First-principles data

When rock-salt YbSe (Fm-3m) is calculated with RPBE, the isotropic shear modulus is 34.6 GPa, the isotropic Young's modulus is 81.8 GPa, the isotropic Poisson's ratio is 0.182, the elastic constant C11 is 109 GPa, the elastic constant C12 is 9.9 GPa and the elastic constant C13 is 9.9 GPa. We ran r2SCAN+D4 on zinc blende indium monoantimonide (F4̄3m) and found that its isotropic shear modulus is 22.7 GPa, its isotropic Young's modulus is 58.2 GPa, its isotropic Poisson's ratio is 0.284, its elastic constant C11 is 64.9 GPa, its elastic constant C12 is 35.0 GPa and its elastic constant C13 is 35.0 GPa. Experimentally, it has a shear modulus of 24.2 GPa (zincblende, isotropic polycrystal average), a Young's modulus of 61.9 GPa (zincblende, isotropic polycrystal average), a Poisson's ratio of 0.27 (sphalerite), a C11 of 67.2 GPa (single crystal, 298 K, adiabatic) and a C12 of 36.5 GPa (cubic). We ran PBE+D3 on C15 CaAl2 (Fd-3m) and found that its isotropic shear modulus is 46.0 GPa, its isotropic Young's modulus is 110 GPa, its isotropic Poisson's ratio is 0.200, its elastic constant C11 is 123 GPa, its elastic constant C12 is 30.2 GPa and its elastic constant C13 is 30.2 GPa. Experimentally, it has a Young's modulus of 85.5 GPa (nanoindentation) and a C11 of 97 GPa. We ran B3LYP on cubic scandium(III) fluoride and found that its isotropic shear modulus is 43.2 GPa, its isotropic Young's modulus is 113 GPa, its isotropic Poisson's ratio is 0.301, its elastic constant C11 is 245 GPa, its elastic constant C12 is 19.1 GPa and its elastic constant C13 is 19.1 GPa. We ran revPBE+D3 on B1 yttrium monoantimonide and found that its isotropic shear modulus is 39.1 GPa, its isotropic Young's modulus is 98.1 GPa, its isotropic Poisson's ratio is 0.254, its elastic constant C11 is 175 GPa, its elastic constant C12 is 12.2 GPa and its elastic constant C13 is 12.2 GPa. When rhombohedral dibismuth triselenide is calculated with DFT-PBE, the isotropic shear modulus is 7.58 GPa, the isotropic Young's modulus is 18.6 GPa, the isotropic Poisson's ratio is 0.224, the elastic constant C11 is 62.8 GPa, the elastic constant C12 is 16.3 GPa and the elastic constant C13 is 2.4 GPa. In experiments on Bi2Se3 (R-3m), the Young's modulus is 70 GPa (360 nm film on c-plane sapphire, nanoindentation). When zinc blende ZnS (F4̄3m) is calculated with vdW-DF3-opt2, the isotropic shear modulus is 33.3 GPa, the isotropic Young's modulus is 86.9 GPa, the isotropic Poisson's ratio is 0.305, the elastic constant C11 is 101 GPa, the elastic constant C12 is 60.8 GPa and the elastic constant C13 is 60.8 GPa. As measured, it has a shear modulus of 31.2 GPa (β), a Young's modulus of 74.5 GPa (Cleartran grade), a Poisson's ratio of 0.32 (polycrystal, 298 K, multispectral grade, vapor deposited), a C11 of 100 GPa (sphalerite, single crystal, 298 K) and a C12 of 65 GPa (sphalerite, single crystal, 298 K). We ran r2SCAN+D4 on aluminate sodalite Ca₄Al₆WO₁₆ (I4̄3m) and found that its isotropic shear modulus is 36.5 GPa, its isotropic Young's modulus is 96.4 GPa, its isotropic Poisson's ratio is 0.321, its elastic constant C11 is 115 GPa, its elastic constant C12 is 77.1 GPa and its elastic constant C13 is 77.1 GPa. We ran revPBE+D3 on rock salt baria (Fm3̄m) and found that its isotropic shear modulus is 36.4 GPa, its isotropic Young's modulus is 93.1 GPa, its isotropic Poisson's ratio is 0.280, its elastic constant C11 is 124 GPa, its elastic constant C12 is 43.9 GPa and its elastic constant C13 is 43.9 GPa. Measurements on it find a shear modulus of 36.7 GPa, a Poisson's ratio of 0.287 (rock salt, 296 K, adiabatic, Hill average of single-crystal constants, ultrasonic pulse), a C11 of 125.7 GPa (single crystal, 293 K, ultrasonic) and a C12 of 50 GPa (experimental value quoted from Madelung's handbook). When cubic vanadium(III) nitride is calculated with vdW-DF3-opt2, the isotropic shear modulus is 165 GPa, the isotropic Young's modulus is 424 GPa, the isotropic Poisson's ratio is 0.288, the elastic constant C11 is 656 GPa, the elastic constant C12 is 171 GPa and the elastic constant C13 is 171 GPa. When VN (Fm-3m) is measured, the shear modulus is 159 GPa (isotropic average) and the Young's modulus is 357 GPa (NaCl type). When VN (Fm-3m) is measured, the Poisson's ratio is 0.256 (film, VRH average of measured elastic constants), the C11 is 533 GPa (film, line-focus acoustic microscopy) and the C12 is 135 GPa (film, line-focus acoustic microscopy). When kagome-staircase nickel orthovanadate is calculated with BLYP, the isotropic shear modulus is 59.9 GPa, the isotropic Young's modulus is 154 GPa, the isotropic Poisson's ratio is 0.287, the elastic constant C11 is 188 GPa, the elastic constant C12 is 73.6 GPa and the elastic constant C13 is 83.0 GPa. When A15 trichromium silicide is calculated with DFT-PBE, the isotropic shear modulus is 155 GPa, the isotropic Young's modulus is 384 GPa, the isotropic Poisson's ratio is 0.241, the elastic constant C11 is 481 GPa, the elastic constant C12 is 130 GPa and the elastic constant C13 is 130 GPa. When Cr3Si (Pm-3n) is measured, the shear modulus is 137 GPa, the Young's modulus is 342 GPa (single crystal, Voigt-Reuss mean of ultrasonic elastic constants), the Poisson's ratio is 0.286, the C11 is 415.5 GPa (single crystal, ultrasonic wave speeds) and the C12 is 98.7 GPa.